Calculated properties

crystal & symmetry & system & experimental value & theory & remark & result \\
\hline
intermetallic Ti$_2$NbIn (110) surface & P4/mmm & 4.7 Å film & - & r²SCAN & - & surface energy σ 1.81 J/m^2 \\
ordered In$_{0.125}$Ga$_{0.875}$Se$_{0.625}$S$_{0.375}$ & P3m1 & neutral $\mathrm{V_{S}}$ (site 2 of 3), 48-atom cell, from the pure elements & - & r2SCAN+D3(BJ)-ATM & - & formation enthalpy 2.33 eV \\
Al4PAs3 & P3m1 & (11-20) surface, 4.0 Å film & - & r²SCAN & - & VBM depth below vacuum 6.01 eV \\
hafnium zirconium chromium nitride (Hf$_2$Zr$_3$CrN$_6$) & P-3m1 & $\mathrm{Mo_{Hf}}$, 1 in 6 & - & r²SCAN & - & density of states within about 0.4 eV of the Fermi energy 0.294 states/eV per atom; spin polarization P close to the Fermi level -6.37 %; largest single-site spin moment (m$_{max}$) 2.308 μB \\
BSi$_2$As (110) surface & I-42d & 7.2 Å film & - & LAK & doubtful: it includes the strain energy of another functional's geometry & surface energy σ 1.70 J/m^2 \\
Na$_2$MnP$_2$O$_7$ & P-1 & $\mathrm{Ag_{Na}}$ (5-fold site), 1 in 8 & - & HSE03 & - & calculated largest energy gap near the Fermi level 4.299 eV; calculated HOMO-LUMO energy gap ΔE$_{HL}$ 4.299 eV; net μ$_{spin}$ per cell 20 μB; largest single-site spin moment (m$_{max}$) 4.472 μB \\
barium gold gallium germanide (Ba$_2$Au$_3$Ga$_4$Ge) & P-4m2 & neutral $\mathrm{Ge_{Au}}$ (4-fold site), 30-atom cell & - & vdW-DF-cx & - & density of states within about 0.4 eV of the Fermi energy 0.454 states/eV per atom \\
Ga$_5$AlAs$_4$Sb$_2$ & Pmm2 & neutral $\mathrm{V_{As}}$ (site 2 of 4), 24-atom cell & - & vdW-DF-C09 & doubtful & net μ$_{spin}$ per cell 0.329 μB; largest single-site spin moment (m$_{max}$) 0.059 μB \\
nickel bismuth fluoride (NiBiF$_5$) & C2/c & $\mathrm{O_{F}}$ (site 1 of 3), 1 in 20 & - & r²SCAN & not the ground state & energy of substitution 2.63 eV \\
intermetallic Sc$_3$TiIr$_4$ & P4/mmm & - & - & r2SCAN+SOC & - & density of states within about 0.2 eV of the Fermi energy 0.433 states/eV per atom \\
intermetallic Nb$_5$Cr & Cmmm & $\mathrm{Zr_{Nb}}$ (site 2 of 3), 2.22% Zr & - & HSE & doubtful & density of states within about 0.4 eV of the Fermi energy 0.936 states/eV per atom \\
Ti3WRu4 & R-3m & - & - & r2SCAN+SOC & - & density of states within about 0.4 eV of the Fermi energy 0.993 states/eV per atom \\
calcium manganese nickel arsenide (Ca$_2$MnNi$_3$As$_4$) & C222 & $\mathrm{P_{As}}$ (site 1 of 3), 1 in 12 & - & r²SCAN & doubtful: it includes the strain energy of another functional's geometry & energy of substitution -0.36 eV \\
intermetallic La$_2$Ir$_3$PtSn$_4$ & P-4m2 & - & - & r2SCAN+SOC & - & density of states within about 0.4 eV of the Fermi energy 0.612 states/eV per atom \\
ordered AgBr$_{0.75}$I$_{0.25}$ & I-42m & neutral $\mathrm{V_{Ag}}$, 32-atom cell & undoped AgBr0.75I0.25 (alloy, Fm-3m): band gap 2.45 eV (4.2 K, analysis of the indirect optical absorption edge) & mTASK & - & calculated largest energy gap near the Fermi level 3.238 eV; calculated HOMO-LUMO energy gap ΔE$_{HL}$ 0.000 eV \\
NaBa$_2$O$_6$I (110) surface & Fm-3m & 5.9 Å film & - & r²SCAN & - & calculated energy gap 2.97 eV \\